{"compound": "(101)-oriented Sr₅NiPd₂Zn₂ surface", "space_group": "Pnma", "system": "spin polarisation off", "method": "r²SCAN", "WF [eV]": 2.3}
{"compound": "Sr₂MnTiO₆", "space_group": "P4/mmm", "method": "GGA-PBEsol", "largest atomic magnetic moment [μB]": 2.22, "magnetisation μ0M [T]": 0.00, "energy of the lowest non-ferromagnetic order relative to the ferromagnetic state [meV per magnetic atom]": -112}
{"compound": "LuScPd", "space_group": "I4₁22", "method": "r²SCAN", "volumetric mass density [g/cm3]": 8.49, "energy relative to competing phases [meV atom⁻¹]": 10, "cohesion energy [eV per atom]": 4.81, "DOS at the Fermi level [per eV per atom]": 0.59}
{"compound": "Mo2GaB2", "space_group": "P4/mbm", "system": "(110) surface", "method": "r²SCAN", "surface energy σ [J m⁻²]": 2.0}
{"compound": "LiMn₂Si₂Te₆", "space_group": "R3", "method": "r²SCAN", "magnetic moment per atom [Bohr magnetons per atom]": 0.0}
{"compound": "La₂ScZrSnSiN", "space_group": "C2/m", "method": "r²SCAN", "volumetric mass density [g/cm3]": 5.81, "energy relative to competing phases [meV atom⁻¹]": 81, "cohesion energy [eV per atom]": 5.50, "DOS at the Fermi level [per eV per atom]": 0.46}
{"compound": "Cu2Mo4O13", "space_group": "P-1", "method": "HSE06", "computed band gap [eV]": 1.9}
{"compound": "Ca₃PdN", "space_group": "Pm-3m", "method": "r²SCAN", "formation energy per atom [eV per atom]": -0.8}
{"compound": "CsCr₆Te₈", "space_group": "P-3", "method": "r²SCAN", "cell volume per atom [Å^3/atom]": 27}
{"compound": "CaGeO3", "space_group": "R-3c", "method": "r²SCAN", "cell volume per atom [Å^3/atom]": 10, "experiment": "CaGeO3 (Pnma): volume = 10.32 Å³/atom (diffraction)"}
{"compound": "Ir₈Si", "space_group": "Cmmm", "method": "r²SCAN", "volumetric mass density [g/cm3]": 20.06, "energy relative to competing phases [meV atom⁻¹]": 102, "cohesion energy [eV per atom]": 6.94, "DOS at the Fermi level [per eV per atom]": 0.77}
{"compound": "Ba₂Sr₂HfZr₃O₁₂", "space_group": "Pc", "system": "O vacancy", "method": "r2SCAN, against HSE06's band edges", "depth of the V_O donor level below the conduction band edge [eV]": 0.64}